Calculated properties

Co₄GeSi₃ in Pmc2₁ | SevenNet-0 (machine-learned potential) | volume: 12.1 Å³ per atom
CaMg₄Ta in P6̄m2, on the lattice of CaMg4Hf | DFT-PBEsol | density of states within about 0.4 eV of the Fermi level: 0.829 states/eV per atom
YSc₃AlN₅ in Cm, -1% biaxial strain in the (010) plane | SCAN | volume: 11.4 Å³ per atom
GaAl2B2As5 in Imm2, -3% uniaxial strain along [100] | DFT-r2SCAN | lowest optical phonon at the zone centre (negative if imaginary): 71.53 cm⁻¹
Li₂CoMn₃O₈ in R3̄m, +3% uniaxial strain along [11-20], other dimensions held | DFT-PBE | calculated band gap: 0.00 eV
TaTe₄ in P4/mcc | optB88-vdW | volume: 31.2 Å³ per atom [lab value: TaTe4 (P4cc): volume 28.89 Å³/atom (diffraction)]
La₂RuSbO₆ in Fm3̄m | DFT-PBE | density of states within about 0.2 eV of the Fermi level: 0.247 states/eV per atom
NaBiS₂ in I4₁/amd, +2% biaxial strain in the (001) plane, other dimensions held | DFT-PBEsol | mean electron mass: 0.15 electron masses